First-principles data

PBEsol run on 10H-ZnS (P63mc), -0.8% biaxial strain in the (0001) plane finished: softest optical mode frequency at q = 0 (negative if unstable) = 27.13 cm⁻¹, average ε∞ = 6.085, zero-frequency electronic refractive index (directional average) = 2.467, ne − no = 0.020 [measured: unstrained ZnS (F-43m): electronic permittivity 5.13; unstrained ZnS (phase not stated): refractive index 2.35 (visible to near-IR); unstrained ZnS (wurtzite, P63mc): size of the birefringence 0.004 (single crystal, at 1400 nm)]